When the (11$\bar{2}$0) facet of YScSe$_2$ [P$\bar{3}$m1] (9.5 Å thick layer) is calculated with HISS, the computed energy gap is 0.0 eV. When the (11$\bar{2}$0) facet of SrPdSb [P6$_3$/mmc] (11.2 Å thick layer) is calculated with HSE06, the computed energy gap is 0.0 eV. We ran HISS+SOC on AgCdGaTe3 [Cm] and found that its computed energy gap is 0.8 eV. When Ir$_3$Pt$_2$Pd [P$\bar{1}$] is calculated with PBEsol, the computed energy gap is 0.0 eV. When a thin (10$\bar{1}$0)-oriented layer of Cs$_2$CaCdI$_6$ (approximately 7 Å thick) is calculated with HISS, the computed energy gap is 4.1 eV. When Ge$_6$SiC [R3m] is calculated with HSE06, the computed energy gap is 0.0 eV. We ran HSE06+D3 on a sheet of CrS2 [R3m] (3 layers) and found that its computed energy gap is 1.4 eV. When the (110) facet of Nb$_2$MnPd [P4/mmm] (6.1 Å thick layer) is calculated with HSE03, the computed energy gap is 0.0 eV. When AgInTeSe [P2$_1$] is calculated with HSE12s, the computed energy gap is 0.7 eV. When the (11$\bar{2}$0) facet of Cd$_2$HgO$_3$ [R$\bar{3}$m] (5.1 Å thick layer) is calculated with HSE06, the computed energy gap is 1.8 eV. We ran HSE06 on Cu4In4SeS7 [Imm2] and found that its computed energy gap is 1.1 eV. We ran r2SCAN on the (11$\bar{2}$0) facet of alpha-Zr$_2$N$_2$S (7.2 Å thick layer) and found that its computed energy gap is 1.2 eV. Experiment gives Zr2N2S (P63/mmc) an optical gap of 2.9 eV (film, nanostructure, 99 nm, ellipsometry). We ran HSE06 on Sr3PbTe4 [P4/mmm] and found that its computed energy gap is 1.8 eV. When MnAu2Zn [Fm-3m] is calculated with WC, the computed energy gap is 0.0 eV. When the (100) surface of GeSc2Te4 [I-4m2] (11.6 Å film) is calculated with HSEsol, the computed energy gap is 1.2 eV. We ran DD-r²SCANH on Mg$_2$BeS$_2$Se [I4mm] and found that its computed energy gap is 3.2 eV. When zirconium monochloride (ZrCl) [P$\bar{3}$m1] is calculated with HSE06+D3(BJ), the computed energy gap is 0.0 eV. We ran AM05 on HfPtGe [Pnma] and found that its computed energy gap is 0.0 eV. We ran HSE06 on the (100) facet of InGa$_2$Sn [P4/nmm] (4.9 Å thick layer) and found that its computed energy gap is 0.0 eV. When the (10$\bar{1}$0) facet of AuPd$_2$InSn$_2$ [P$\bar{3}$m1] (7.9 Å thick layer) is calculated with PBEsol, the computed energy gap is 0.0 eV. We ran EV93 on the (100) facet of iron(II) selenate (FeSeO$_4$) [Pmn2$_1$] (11.9 Å thick layer) (remark: not the ground state) and found that its computed energy gap is 0.6 eV. When the (010) facet of silver permanganate (AgMnO$_4$) [P2$_1$/c] (4.2 Å thick layer) is calculated with GW (G₀W₀@PBE), the computed energy gap is 3.5 eV. We ran PBEsol on Ag$_4$CuAuN$_2$Te$_8$ [P$\bar{4}$] and found that its computed energy gap is 0.0 eV. We ran HISS on the rubidium potassium sodium arsenide RbK3Na2As2 [P3m1, #156] and found that its computed energy gap is 0.9 eV.